Calculated properties

Formula & Symmetry & Case & experimental value & Functional & Remark & Result \\
\hline
AlInN2 & #156 & (0001) in-plane biaxial strain of -0.8% & - & GGA-PBEsol & - & lattice constant a 3.281 Å; lattice constant c 5.479 Å; density 5.522 g/cm³; mean distance to the nearest neighbour 1.949 Å; shortest distance from In to its first shell of neighbours 2.091 Å; longest distance from In to its first shell of neighbours 2.174 Å \\
CuPt-ordered GaAlAs2 & R3m & - & - & r2SCAN meta-GGA & - & mean electron effective mass 0.09 electron masses \\
AlScN2 & #156 & (0001) in-plane biaxial strain of +0.8% & - & SevenNet-l3i5 (machine-learned potential) & - & lowest optical phonon at the zone centre (negative if imaginary) 195.8 cm⁻¹ \\
YKSe2 & #166 & - & - & PET-OMAD-S (machine-learned potential) & - & elastic constant C44 24.87 GPa; Poisson's ratio (Hill average) 0.242; longitudinal speed of sound in a polycrystal 4.123 km/s; transverse speed of sound in a polycrystal 2.405 km/s; elastic Debye temperature 261.3 K \\
RuOsSi2 & P4/mmm & - & - & DFT-LDA & - & volume 12.3 Å³ per atom \\
half-Heusler SnInLi & - & - & - & GGA-PBEsol & without LO-TO splitting & highest zone-center phonon frequency 224 cm⁻¹ \\
hexagonal diamond Sn & #194 & - & - & revTPSS & doubtful & density of states within about 0.2 eV of the Fermi level 0.046 states/eV per atom \\
fcc La & - & - & C11 = 34.5 GPa (fcc, single crystal, 298 K, metastable fcc phase), C12 = 20.4 GPa (fcc, single crystal, 298 K, metastable fcc phase); La (P63/mmc): Young's modulus = 39 GPa (polycrystal, 298 K, as-cast ingot with voids and Si impurity, tensile test); La (dhcp, P63/mmc): shear modulus = 14.9 GPa & GGA-PBEsol & - & density of states within about 0.2 eV of the Fermi level 1.766 states/eV per atom; mean Fermi velocity 4.535 10⁵ m/s; shear modulus (Hill average) 17.41 GPa; Young's modulus (Hill average) 42.87 GPa; elastic constant C11 42.62 GPa; elastic constant C12 18.53 GPa \\
Al2AsSb & #115 & - & - & WC & - & mean electron effective mass 0.12 electron masses \\
Na2O & #225 & P = 15 GPa & - & PBE+D3 & doubtful & hole mass (harmonic mean over directions) 4.093 m_e \\
SiC & #187 & (0001) in-plane biaxial strain of -1.5% & unstrained SiC (27-layer polytype, R3m): volume = 10.34 Å³/atom (diffraction) & rev-vdW-DF2 & - & volume 13.4 Å³ per atom \\
HgMgS2 & #115 & - & - & PET-OMat-S (machine-learned potential) & doubtful & mean lattice thermal conductivity at 300 K 2.568 W/(m K); lattice thermal conductivity across the c axis at 300 K 3.179 W/(m K); lattice thermal conductivity along the c axis at 300 K 1.345 W/(m K); mean lattice thermal conductivity at 300 K with a single isotope of each element 2.605 W/(m K) \\